How well do first-principles methods describe 1T-Sc2CCl2?

### Lattice constant c
| source | value | notes |
|---|---|---|
| r2SCAN+D3(BJ) | 8.85 Å | calculated |
| r2SCAN+rVV10 | 8.863 Å | calculated |
| rVV10 | 8.859 Å | calculated |
| expt. | 8.858 Å | Ta2S2C type, X-ray diffraction |

### Lattice constant a
| source | value | notes |
|---|---|---|
| r2SCAN+D3(BJ) | 3.424 Å | calculated |
| r2SCAN+rVV10 | 3.427 Å | calculated |
| rVV10 | 3.452 Å | calculated |
| expt. | 3.4 Å | Ta2S2C type, X-ray diffraction |
| expt. | 3.4 Å | - |
| expt. | 3.399 Å | 1T |